{"compound": "orthorhombic Ti3BeO", "space_group": "Cmcm", "method": "r²SCAN", "magnetic moment [μB/atom]": 0.00}
{"compound": "GdNbSiN4", "space_group": "Pnma", "method": "r²SCAN", "remark": "the magnetic order is undecided", "magnetic moment [μB/atom]": 0.00}
{"compound": "tetragonal MnTe", "space_group": "P4/nmm", "method": "r2SCAN+rVV10", "magnetic moment [μB/atom]": 0.00}
{"compound": "monoclinic CsNa2YBi2", "space_group": "P2/c", "method": "r²SCAN", "magnetic moment [μB/atom]": 0.00}
{"compound": "orthorhombic K2LiSb3O9", "space_group": "Pnn2", "method": "HSE", "magnetic moment [μB/atom]": 0.00}
{"compound": "hexagonal Y10NiAl3", "space_group": "P6_3/mmc", "method": "r²SCAN", "remark": "the magnetic order is undecided", "magnetic moment [μB/atom]": 0.16}
{"compound": "Cr(OH)Cl2", "space_group": "C2/c", "method": "r2SCAN+U", "magnetic moment [μB/atom]": 0.60}
{"compound": "CuAu2TiSe4", "space_group": "Pm", "method": "r2SCAN+rVV10", "magnetic moment [μB/atom]": 0.00}
{"compound": "orthorhombic MnFeAl2", "space_group": "Pmmm", "lab value": "MnFeAl2 (alloy, Pm-3m): saturation moment per atom 0.44 μB (2 K, SQUID)", "method": "r²SCAN", "magnetic moment [μB/atom]": 0.00}
{"compound": "orthorhombic KNaTiF6", "space_group": "Pna2_1", "method": "r²SCAN", "magnetic moment [μB/atom]": 0.00}
{"compound": "tetragonal MoAu3P2", "space_group": "P4/mmm", "method": "r2SCAN+rVV10", "magnetic moment [μB/atom]": 0.00}
{"compound": "tetragonal CsAgS", "space_group": "P4/nmm", "method": "r²SCAN", "magnetic moment [μB/atom]": 0.00}
{"compound": "orthorhombic LiScVO4", "space_group": "Cmcm", "method": "r²SCAN", "magnetic moment [μB/atom]": 0.00}
{"compound": "trigonal Al2IrO6", "space_group": "P-31m", "method": "r²SCAN", "magnetic moment [μB/atom]": 0.00}
{"compound": "InNb3O6", "space_group": "Immm", "method": "r²SCAN", "magnetic moment [μB/atom]": 0.00}
{"compound": "Ti11S2", "space_group": "C2/m", "method": "r²SCAN", "magnetic moment [μB/atom]": 0.00}
{"compound": "tetragonal PtGaAl", "space_group": "P4/nmm", "method": "r²SCAN", "magnetic moment [μB/atom]": 0.00}
{"compound": "tetragonal ordered Sn0.5Ge0.25Si0.25", "space_group": "I-42d", "method": "r²SCAN", "magnetic moment [μB/atom]": 0.00}
{"compound": "orthorhombic MnAu2Sn3", "space_group": "C222_1", "method": "r²SCAN", "magnetic moment [μB/atom]": 0.73}
{"compound": "orthorhombic Sr5Sn2Ge", "space_group": "Pbcm", "method": "r²SCAN", "magnetic moment [μB/atom]": 0.00}
{"compound": "hexagonal ZrTiWMn3", "space_group": "P6_3mc", "method": "r²SCAN", "magnetic moment [μB/atom]": 0.00}
{"compound": "LiCuO2", "space_group": "I41/a", "method": "r2SCAN+U", "magnetic moment [μB/atom]": 0.00}
{"compound": "triclinic Sc2Ta2N", "space_group": "P-1", "method": "r²SCAN", "remark": "the magnetic order is undecided", "magnetic moment [μB/atom]": 0.02}
{"compound": "Mn3AlAs3", "space_group": "P21/m", "method": "r2SCAN+rVV10", "magnetic moment [μB/atom]": 0.00}